compound & symmetry & case & theory & result & observed \\
\hline
PbSi₄C₇ & P6̄ & - & PBE+D3(BJ) & formation energy from the elements 0.56 eV atom⁻¹ & - \\
Hf₆O & P3̄1c & ε_biax = -1% in the (0001) plane & DFT-r2SCAN & length of lattice vector a 5.495 Å; c 10.25 Å; mass density 13.47 g/cc; ⟨d_NN⟩ 2.256 Å; min. O–1NN distance 2.256 Å; maximum first-shell bond length around oxygen 2.256 Å & - \\
VTaSe₄ & P6̄m2 & FM ordering & PBE+D3(BJ) & mean density of states in a window of roughly ±0.4 eV centred on E_F 0.533 states/eV per atom; spin polarization near the Fermi level -12.43 %; largest local spin magnetic moment μ_spin 0.926 μ_B & - \\
Ge₃Si₃N₈ & Pm & under uniaxial strain of -3% in the [001] direction, other dimensions fixed & PBE0@PBE & calculated bandgap energy 5.79 eV & - \\
Sc₂BiAlO₆ & P6̄m2 & - & DFT-HSE06 & calculated bandgap energy 2.92 eV & - \\
Ti₂PtNiGe₂ & P4̄m2 & - & DFT-r2SCAN & formation energy from the elements -0.85 eV atom⁻¹ & - \\
M'-type YTaO₄ & - & ε_biax = -0.75% in the (001) plane & DFT-PBEsol & volume per atom 12.0 Å³ per atom & unstrained YTaO4 (P2/c): volume = 12.25 Å³/atom (diffraction) \\
Ga₄TeSe₃ & P3m1 & -2.25% uniaxial strain parallel to [11̄00] & PBE+D3(BJ) & calculated bandgap energy 0.41 eV & - \\
GeSi₂O₆ & C2 & ε_biax = +2% in the (001) plane & DFT-PBEsol & volume per atom 13.5 Å³ per atom & - \\
BN & Fmm2 & - & rVV10 & volume per atom 9.1 Å³ per atom & BN (F-43m): volume = 5.91 Å³/atom (diffraction) \\
Al3PAsSb & P3m1 & - & DFT (LDA) & polycrystalline shear modulus in the Voigt-Reuss-Hill approximation 37.50 GPa; E_VRH 95.52 GPa; elastic stiffness coefficient c11 126.4 GPa; elastic stiffness coefficient c12 44.10 GPa; elastic stiffness coefficient c13 38.13 GPa & - \\
Hg2PCl & P3m1 & - & DFT-PBE & mean density of states in a window of roughly ±0.2 eV centred on E_F 0.156 states/eV per atom & - \\